First-principles data

Formula	Space group	Method	Volume [Å³ per atom]	experiment
monoclinic MgFeP4O12	C2/c, monoclinic	r2SCAN+U	12	-
Sr3PdSb2	Pnma	r2SCANh	32	-
ZrZn2In	P4/mmm	DFT (r2SCAN)	18	-
cubic antiperovskite Sr3PbO	-	DFT (r2SCAN)	28	volume 27.32 Å³/atom (diffraction)
tetragonal Co4Rh	I4/m, tetragonal	DFT (r2SCAN)	12	-
trigonal CsK2ScV2O8	P-3m1, trigonal	DFT (r2SCAN)	16	-
rhombohedral Sc7Al8WF48	R-3, rhombohedral	DFT (r2SCAN)	13	-
orthorhombic Li5RhZn2	Pbam, orthorhombic	DFT (r2SCAN)	15	-
orthorhombic Ta24W7Fe	Fmmm, orthorhombic	DFT (r2SCAN)	17	-
InAlN2	Pna21	DFT (r2SCAN)	13	-
orthorhombic Pu2In3Bi3	Pmmm, orthorhombic	DFT (r2SCAN)	28	-
tetragonal Ni5SiB	P4/mmm, tetragonal	DFT (r2SCAN)	10	-
rhombohedral PbCdTe2	R-3m, rhombohedral	r2SCAN+rVV10	31	-
Ta6W5Ir	Immm	r2SCAN+rVV10	17	-
triclinic Cu8AuGa7O16	P1, triclinic	DFT (r2SCAN)	12	-
cubic Co2TaGa	Fm-3m, cubic	DFT (r2SCAN)	13	volume 12.99 Å³/atom (diffraction)
monoclinic Tl3DySe3	P21/m, monoclinic	DFT (r2SCAN)	33	-
orthorhombic KBi2CuS4	Cmc21, orthorhombic	DFT (r2SCAN)	25	volume 24.71 Å³/atom (diffraction)
rhombohedral LiNbF6 (lithium hexafluoroniobate)	R-3, rhombohedral	DFT (r2SCAN)	13	-
monoclinic Cd2Zn2TeSe3	C2, monoclinic	hybrid DFT (HSE06)	27	-
Zr7SnV16O56	R-3	DFT (r2SCAN)	17	-
monoclinic TbP5 (terbium pentaphosphide)	P21/m, monoclinic	hybrid DFT (HSE06)	20	-
cubic CdZn3Te4	P-43m, cubic	r2SCAN+rVV10	30	-
tetragonal InO (indium monoxide)	I4/mmm, tetragonal	hybrid DFT (HSE06)	18	-